SrAuAl$_{3}$ (No. 107) | r²SCAN | phonon-limited resistivity at 300 K: 12.8 μΩ cm
Zr4AgGa (I422) | r²SCAN | formation energy: -0.24 eV/atom
Cd₃SeSTe (C222₁) | Stillinger-Weber (force field) | volume: 28.6 Å³/atom
Sr$_{3}$Ti$_{2}$HfO$_{9}$ (No. 164) | r²SCAN (remark: doubtful) | hole mass (harmonic mean over directions): 1.219 m_e
Hf$_{2}$Au$_{3}$Rh (No. 99) | AM05 (remark: doubtful: it includes the strain energy of another functional's geometry) | formation energy: -0.69 eV/atom
TiCo$_{3}$Al$_{2}$ (No. 123) | optB88-vdW | net magnetic moment: 0.13 μB/atom
ordered CsLaZn$_{0.5}$Cd$_{0.5}$Te$_{3}$ (No. 38) | SevenNet-l3i5 (machine-learned potential) | bulk modulus: 14 GPa
La$_{2}$GaCoO$_{6}$ (No. 148), in the unit cell of La$_{2}$InGaO$_{6}$ | LDA+U | largest spin moment on one atom: 3.046 μB
Sr$_{4}$ZrPb$_{3}$O$_{12}$ (No. 2), ε$_{biax}$ = +1.6% in the (010) plane | r²SCAN | volume: 14.8 Å³/atom
Sr$_{2}$HfO$_{4}$ (No. 55), +3% biaxial strain parallel to (001), zero out-of-plane strain | N12-SX | calculated smallest direct gap: 5.119 eV
ScTiCu$_{4}$GeAl (No. 123) | AM05 | volume: 13.7 Å³/atom
ZrTi2Mo (P4/mmm) | r²SCAN | density of states within about 0.2 eV of the Fermi level: 1.517 states/eV per atom | mean Fermi velocity: 2.861 10⁵ m/s | Drude plasma energy (mean over directions): 4.787 eV | Drude plasma energy (in the basal plane): 5.234 eV | Drude plasma energy (along c): 3.734 eV | resistivity times mean free path, ρλ (mean over directions): 7.247 10⁻¹⁶ Ω m²
Li$_{3}$MoO$_{3}$F$_{3}$ (No. 146) | HSE06 | formation energy: -2.56 eV/atom
Li$_{3}$Lu$_{3}$Zn$_{2}$Ag (No. 189) | PBEsol | elastic constant C33: 85.17 GPa | elastic constant C44: 18.56 GPa | highest zone-centre vibration of the computed cell: 424.2 cm⁻¹ | energy of mixing from LiLuZn and LiLuAg in the P-62m structure: 0.270 meV/atom | Poisson's ratio (Hill average): 0.347 | longitudinal speed of sound in a polycrystal: 3.189 km/s
scheelite-type BaMoO4 (I41/a), -1.5% biaxial strain in the (001) plane | r²SCAN | static dielectric constant: 9.5; vs expt.: unstrained BaMoO4 (I41/a): static permittivity 9.3 (ceramic, microwave frequency)
YCoGa$_{2}$ (No. 63) | SG4 | calculated band gap: 0.00 eV
SrCu$_{2}$Al$_{9}$ (No. 191) | PBEsol (remark: without LO-TO splitting) | highest zone-center phonon frequency: 433 cm-1
SrTl (No. 221) | PBEsol | volume: 32.6 Å³/atom; vs expt.: volume 32.58 Å³/atom (diffraction)
ordered Mg$_{0.75}$Hg$_{0.25}$S$_{0.75}$Te$_{0.25}$ (No. 25) | r²SCAN | lowest optical phonon at the zone centre (negative if imaginary): 21.07 cm⁻¹
MgCrO$_{4}$ (No. 14), in the unit cell of MgMoO$_{4}$ | PBEsol (remark: without LO-TO splitting) | highest zone-center phonon frequency: 978 cm-1
NaTaO2 (P63/mmc) | mTASK | calculated band gap: 2.38 eV
BaSrBiSbO$_{6}$ (No. 8) | PBEsol (remark: doubtful: the cell and its end members may not have kept one structure) | energy of mixing from Ba2BiSbO6 and Sr2BiSbO6 in the C2/m structure: 6.163 meV/atom
KNa$_{4}$CuO$_{2}$Se (No. 123) | WC | mean electron effective mass: 0.55 m_e
KAgC$_{2}$ (No. 123), ε$_{biax}$ = -1.5% in the (110) plane | r²SCAN | energy relative to the unstrained cell: 5.996 meV/atom | mean in-plane stress, positive in tension: -2.792 GPa
ZnHg3Se4 (Amm2) | Stillinger-Weber (force field) (remark: without LO-TO splitting) | highest zone-center phonon frequency: 320 cm-1
Ti$_{3}$ReNi$_{2}$ (No. 123), uniaxial ε_[100] = +3%, ε$_{⊥}$ = 0 | PBEsol (remark: without LO-TO splitting) | highest zone-center phonon frequency: 301 cm-1
SrMg2H6 (P-31m), -0.75% biaxial strain in the (11-20) plane | PBEsol | energy relative to the unstrained cell: 0.343 meV/atom | mean in-plane stress, positive in tension: -0.475 GPa
InAl2P2As (I-4m2) | PBEsol (remark: doubtful) | mean electron effective mass: 0.33 m_e
Mn3Ga (Fm-3m) | HISS | net magnetic moment: 1.03 μB/atom; vs expt.: Mn3Ga (cubic D0_3, Fm-3m): saturation moment per atom 0.133 μB (film, 300 K, on V-buffered MgO, possible atomic disorder)
ordered GaGeTe$_{0.75}$S$_{0.25}$ (No. 6) | HSE06 (remark: doubtful: the result may owe much to the strain of another method's geometry) | calculated band gap: 0.58 eV
Sc2Se2Te (Immm), +1.5% biaxial strain in the (100) plane | GW (G0W0@r2SCAN) | calculated band gap: 1.85 eV
TiAu$_{2}$Al (No. 194) | HSE06 | density of states within about 0.2 eV of the Fermi level: 0.446 states/eV per atom